First-principles data

| Crystal | Symmetry | Case | Method | Remark | Result | lab value |
|---|---|---|---|---|---|---|
| Al2WO6 | P-31m | -2.4% biaxial strain in the (0001) plane | DFT (LDA) | - | calculated E_g^dir 2.808 eV | - |
| SiH3Cl | Cmc21 | at 4 GPa | vdW-DF-cx | - | calculated E_g^dir 4.892 eV | - |
| diamond (C) | - | (110) plane strained biaxially by +1.5% | HSEsol | - | calculated E_g^dir 6.535 eV | unstrained C (diamond, Fd-3m): smallest direct gap 7.12 eV (single crystal, 133 K, reflectance) |
| CsKS | R-3m | constrained to the CsKSe lattice | HISS | - | calculated E_g^dir 3.314 eV | - |
| Ag2PbSiS2Se2 | Fmm2 | - | DFT-HSE06 | - | calculated E_g^dir 1.879 eV | - |
| IO2F | Cc | - | r2SCAN+D3(BJ) | doubtful: it relaxed to a cell whose proportions differ from the given one's by over 8% | calculated E_g^dir 3.529 eV | - |
| AgBO2 | C2/c | - | DFT-HSE06 | - | calculated E_g^dir 3.291 eV; hole effective mass (harmonic mean over directions) 1.816 m0 | - |
| Rb2AgCuTe2 | P-6m2 | - | PBE0 | - | calculated E_g^dir 1.960 eV | - |
| BeCu2BrCl3 | Cm | (010) plane strained biaxially by -2.4% | GLLB-SC | - | calculated E_g^dir 4.503 eV | - |
| chalcopyrite MgGeP2 | - | +1.6% uniaxial strain parallel to [001] | r2SCAN+D3(BJ) | - | calculated E_g^dir 1.809 eV | unstrained MgGeP2 (sphalerite, F-43m): band gap 2.0 eV |
| rock-salt MgO | - | - | DFT-r2SCAN | - | calculated E_g^dir 5.729 eV | band gap 7.5 eV (cubic) |
| wurtzite GaP | P63mc | +0.8% uniaxial strain along [11-20] | DD-RSH-CAM | - | calculated E_g^dir 2.128 eV | GaP (wurtzite, P63mc): band gap 2.13 eV (nanostructure, 4 K) |
| antiperovskite Na3SeH | - | - | r2SCANh | - | calculated E_g^dir 4.334 eV | - |
| CsAg2F3 | Immm | - | WC | - | calculated E_g^dir 1.223 eV | - |
| ScAlPAs | R3m | - | MS1 | - | calculated E_g^dir 1.931 eV | - |
| Al2In2PAsSb2 | Fmm2 | +2% uniaxial strain parallel to [100] | HSEsol | - | calculated E_g^dir 1.027 eV; energy difference ΔE with respect to the unstrained lattice 2.955 meV per atom; axial stress under uniaxial loading (tensile positive) 1.724 GPa | - |
| Sr2CP2ClBr | Cm | - | DD-r2SCANH | - | calculated E_g^dir 3.015 eV | - |
| tetragonal BaPbO3 | I4/mcm | (100) plane strained biaxially by +2% | PBE0 | doubtful | calculated E_g^dir 1.128 eV | - |
| ScAlCO | R-3m | - | DFT-HSE06 | - | calculated E_g^dir 2.448 eV | - |
| tetragonal scheelite BiVO4 | I41/a | (110) plane strained biaxially by -1.5% | r2SCAN+rVV10 | - | calculated E_g^dir 2.377 eV | - |
| AgCuHgGeSe4 | I-4 | (100) plane strained biaxially by -1% | HISS | - | calculated E_g^dir 0.904 eV; energy difference ΔE with respect to the unstrained lattice 1.169 meV per atom; average in-plane stress (σ_xx + σ_yy)/2 (tensile > 0) -0.717 GPa | - |
| Mg3STe2 | P-3m1 | - | DFT-HSE06 | - | calculated E_g^dir 2.003 eV | - |
| Na2YSbS4 | P2/m | - | DFT-HSE06 | - | calculated E_g^dir 2.290 eV | - |
| Pb2Hg4Se3S3 | P1 | (001) plane strained biaxially by +2% | DFT-HSE06 | - | calculated E_g^dir 2.061 eV | - |
| RbNa2H3 | Immm | +0.75% uniaxial strain along [001] | DFT-HSE06 | - | calculated E_g^dir 4.149 eV; energy difference ΔE with respect to the unstrained lattice 0.098 meV per atom; axial stress under uniaxial loading (tensile positive) 0.227 GPa | - |
| CdS | P3121 | - | DFT-HSE06 | doubtful | calculated E_g^dir 1.959 eV | CdS (P63mc): band gap 2.5 eV |
| ordered Cd0.25Zn0.75Se | P-43m | constrained to the MgZn3Se4 lattice | DD-r2SCANH | - | calculated E_g^dir 2.425 eV | Cd0.25Zn0.75Se (alloy, F-43m): band gap 2.46 eV (film, 15 K, photoluminescence) |
| CdSnF6 | P312 | constrained to the MgSnF6 lattice | GW (G0W0@PBEsol) | - | calculated E_g^dir 7.604 eV | - |
| Sc2InYN4 | P4mm | - | WC | - | calculated E_g^dir 0.347 eV | - |
| CSe2 | C2/c | - | HSE06+D3(BJ) | - | calculated E_g^dir 2.543 eV | - |
| Ga2Al2PSb3 | Pmm2 | constrained to the Ga2Al2PAs3 lattice | DFT-HSE06 | - | calculated E_g^dir 0.803 eV | - |
| Mg3Hf2TiIr3Al3 | Imm2 | - | DFT-r2SCAN | - | calculated E_g^dir 1.469 eV | - |